DFT results

When half-Heusler zirconium nickel tin is calculated with r2SCAN0, the ΔE_f is -0.79 eV/atom. When Na2MnGe2Se6 (I4/mcm) is measured, a = 7.772, c = 19.077 Å (153 K, diffraction). We ran AM05 on Na2MnGe2Se6 (I4/mcm, no. 140) and found that its unit cell dimension a is 7.874 Å and its c-axis length is 18.868 Å. Experiment gives CoFe2O4 (Fd-3m) a bulk modulus of 185.7 GPa. We ran PET-OMat, Reuss's bound at 300 K, on a structure that the potential relaxed and DFT didn't on inverse spinel cobalt ferrite (Imma, no. 74) and found that its bulk elastic modulus is 155 GPa. Experiment gives CuP2 (P21/c) a formation enthalpy of -29 kcal/mol, or -0.419 eV/atom (298 K). When copper diphosphide (P21/c, no. 14) is calculated with MS2, the ΔE_f is -0.08 eV/atom. Experiment gives ZrFe2 (Fd-3m) an ordered moment of 0.32 μB (for Zr, opposite to the moments of iron, at 4.2 K, by polarised neutron diffraction, on a single crystal) and an ordered moment of 1.56 μB (MgCu2 type, for Fe). When C15 ZrFe2 (Fd-3m, no. 227) is calculated with PBE+D3, the spin magnetic moment of Zr is 0.36 μB and the spin magnetic moment of Fe is 1.81 μB. Experiment gives Co2MnSi (Fm-3m) a = 5.66 Å (polycrystal, 295 K, X-ray diffraction). We ran r2SCAN+D3 on Heusler Co2MnSi and found that its unit cell dimension a is 5.560 Å. In experiments on Ca3Cr2Si3O12 (Ia-3d), the C44 is 84 GPa (uvarovite, garnet, single crystal, 298 K). When Ca3Cr2Si3O12 (Ia-3d, no. 230) is calculated with LAK, the elastic tensor component C33 is 314 GPa, the elastic tensor component C44 is 87.7 GPa and the elastic tensor component C66 is 87.7 GPa. We ran revPBE on Th3Si2 (P4/mbm, no. 127) and found that its net magnetic moment μ is 0.00 Bohr magnetons per atom. We ran LAK on YCo3B2 (P6/mmm, no. 191) (remark: in its own antiferromagnetic order) and found that its net magnetic moment μ is 0.00 Bohr magnetons per atom. As measured, Co2SiO4 (Pnma) has an ordered moment of 3.87 μB (single crystal, for Co, 2.5 K, Co1 (4a) site, neutron diffraction). When olivine cobalt orthosilicate is calculated with r2SCAN+rVV10, the spin magnetic moment of Co is 2.57 μB. In the lab, KEuPSe4 (P21/m) shows a volume of 29.30 Å³/atom (173 K, diffraction). When KEuPSe4 (P21/m, no. 11) is calculated with GGA-PBEsol, the volume per atom is 28.2 A^3/atom. When NaCl-type hafnium carbide is calculated with GGA-PBE, the volume per atom is 12.6 A^3/atom.